Compound	Space group	System	Theory	Result	expt.
Nd3NiGa10	Pmmm	-	r2SCAN	modulus of rigidity (G) 58 GPa; elastic modulus 142 GPa	-
Ti2O3F2	C2	-	r2SCAN	crystal density 3.90 g/cm³; energy above the lowest-energy combination of other phases 49 meV atom⁻¹; energy of cohesion 6.21 eV/atom	-
NaSc2PS2	P-3m1	(01-11) surface	r2SCAN+rVV10	γ_surf 0.92 J/m2	-
molybdenum tetrafluoride	Fdd2	-	r2SCAN+U	compression modulus 24 GPa	-
BiCdIn2O6	R3	-	a learned potential, on a structure that the potential relaxed and DFT didn't	MLIP-relaxed volume (no DFT relaxation) 13.33 Å³ per atom; E_f (MLIP energy and geometry, not DFT-relaxed) -1.454 eV/atom; MLIP energy above competing phases (MLIP-relaxed structure, no DFT relaxation) 90 meV atom⁻¹	-
Lu4Zr3O12	P-1	(111) surface	r2SCAN	γ_surf 1.01 J/m2	-
Lu2ZrN3	P-3m1	-	r2SCAN	net magnetic moment μ 0.00 μB/atom	-
Mg4V6N12Te	I-43m	-	r2SCAN	modulus of rigidity (G) 38 GPa; elastic modulus 101 GPa	-
Mg3VO4	P2/c	-	r2SCAN+U	r2SCAN+U BTE phonon MFP at 50% thermal conductivity accumulation at 300 K 48.1 nm; four-phonon contribution to the total scattering rate of heat-carrying phonons at 300 K (BTE, r2SCAN+U) 5.5 %	-
InSiAs	Imm2	temperature: 300	HSE06	BTE-predicted c-direction phonon thermal conductivity κph at 300 K in HSE06 17.87 W m-1 K-1	-
ordered GaSb0.5As0.5	Pna21	-	r2SCAN+rVV10	crystal density 5.52 g/cm³; energy above the lowest-energy combination of other phases 26 meV atom⁻¹; energy of cohesion 3.28 eV/atom	-
Sc4BC4	I4/mmm	-	r2SCAN	crystal density 3.52 g/cm³; energy above the lowest-energy combination of other phases 57 meV atom⁻¹; energy of cohesion 6.47 eV/atom; density of states at the Fermi level 0.19 per eV per atom	-
Co2Fe5S8	P-42m	-	r2SCAN	E_f -0.50 eV/atom	-
La2NiRuO6	P21/c	-	r2SCAN	E_f -2.51 eV/atom	-
Pt3B2	P63/mmc	-	r2SCAN	calculated energy gap 0.00 eV	-
AlV3O6F2	Pmmn	-	r2SCAN+U	E_f -2.84 eV/atom	-
rock-salt AgCl	Fm-3m	-	r2SCAN	modulus of rigidity (G) 8 GPa; elastic modulus 24 GPa	shear modulus 8.03 GPa (isotropic average of measured elastic constants), Young's modulus 20 GPa
Ca4MgNi3H12	Im-3m	-	r2SCAN	crystal density 3.35 g/cm³; energy above the lowest-energy combination of other phases 97 meV atom⁻¹; energy of cohesion 3.03 eV/atom; density of states at the Fermi level 0.16 per eV per atom	-
disilicon carbide(101)	P43212	-	r2SCAN	VBM depth below vacuum 5.38 eV	-
BeScAlTiO6	P21/c	-	r2SCAN	maximum directional lattice thermal conductivity at 300 K from the Boltzmann transport equation with r2SCAN 8.64 W m-1 K-1	-
potassium aluminate(110)	Pna21	-	r2SCAN+rVV10	γ_surf 1.25 J/m2	-
SrI2·6H2O	P321	-	HSE06	calculated min. direct gap 4.49 eV	-
Ti3Ta	Fm-3m	-	r2SCAN+rVV10	E_f 0.11 eV/atom	-
Zn2NCl	Pna21	-	r2SCAN	E_f -0.65 eV/atom	-